r²SCAN run on dicesium trisulfide [Cmc21, orthorhombic] finished: lattice constant a = 7.719 Å, lattice constant b = 11.16 Å, lattice constant c = 8.162 Å, density = 3.421 g/cm³, mean distance to the nearest neighbour = 2.630 Å, shortest distance between two atoms = 2.081 Å; vs observed: a = 7.712, b = 10.939, c = 8.111 Å (diffraction, on the paper's own axes), density = 3.47 g/cm³
HSE06@PBE run on W3S4Se2 [Cm, monoclinic] finished: calculated band gap = 1.33 eV
LAK run on SrLa2S2Se2 [Cc, monoclinic], P substitutional on S (P(S)) (site 1 of 2), 25% P substitution finished: largest spin moment on one atom = 0.270 μB
r²SCAN run on Pb2SnTiO6 [R3m, rhombohedral], neutral Ti antisite on the Pb site (Ti(Pb)) (site 2 of 2), supercell size: 30 atoms, reference: pure elements (remark: doubtful: it includes the strain energy of another functional's geometry) finished: formation energy = -0.39 eV